Calculated properties

## ε-GaSe, isolated sheet, 3-layer
LDA results
ionization potential: 5.47 eV
observed: GaSe (P-6m2): ionisation energy = 5.4 eV (ultraviolet photoemission in ultrahigh vacuum)

## Ta (Im-3m), Nb substituting for Ta, 1 in 32
PBEsol results
substitution energy: -0.01 eV

## triclinic Bi3Sb3Se4Te5 (No. 1)
PBE+D3(BJ) results
calculated gap between filled and empty levels: 0.121 eV

## Li2SiO3 (Cmc21), neutral Li vacancy, 48-atom cell, from the pure elements
LAK results
remark: doubtful: it includes the strain energy of another functional's geometry
defect formation energy: 5.70 eV

## rhombohedral Al6Ni(11-20) surface (No. 166), slab thickness = 5.6 Å
EAM (force field) results
surface energy: 1.11 J/m²

## trigonal Al2PSb(11-20) surface (No. 156), slab thickness = 10.2 Å
LDA results
remark: doubtful: it includes the strain energy of another functional's geometry
surface energy: 0.62 J/m²

## trigonal GaInSb2(11-20) surface (No. 156), slab thickness = 11.1 Å
PBEsol results
mean distance to the nearest neighbour: 2.682 Å
distance between the film's outermost nuclei: 9.660 Å
shortest distance between two atoms: 2.612 Å

## orthorhombic BiInNi2(100) surface (No. 31), slab thickness = 6.0 Å
r2SCAN results
work function: 4.45 eV

## tetragonal PbPd2Y2(100) surface (No. 127), slab thickness = 11.6 Å
optB88-vdW results
calculated band gap: 0.00 eV

## orthorhombic Au (No. 63), ε_biaxial = +0.8%, strain plane (11-20)
PBE results
remark: doubtful
density of states within about 0.4 eV of the Fermi level: 0.298 states/eV per atom

## trigonal HgMgS3Zn(11-20) surface (No. 156), slab thickness = 7.9 Å
RPBE+U results
remark: doubtful: it includes the strain energy of another functional's geometry
surface energy: 0.21 J/m²

## orthorhombic MoSi4W(100) surface (No. 65), slab thickness = 4.6 Å
PBE results
mean distance to the nearest neighbour: 2.533 Å
distance between the film's outermost nuclei: 2.485 Å
shortest distance between two atoms: 2.528 Å

## zinc-blende AlP(110) surface (No. 216), slab thickness = 11.7 Å
r2SCAN results
remark: doubtful: it includes the strain energy of another functional's geometry
surface energy: 1.04 J/m²

## rhombohedral Al2As5Ga2In(11-20) surface (No. 160), slab thickness = 8.1 Å
PBEsol results
calculated smallest direct gap: 1.369 eV

## tetragonal As2CsFe2 (No. 139)
PBE results
density of states within about 0.2 eV of the Fermi level: 0.787 states/eV per atom
spin polarisation near the Fermi level: -64.96 %
largest spin moment on one atom: 0.974 μB

## wurtzite CdSe (No. 186)
HSE06 results
calculated band gap: 1.64 eV
observed: band gap = 1.74 eV (300 K)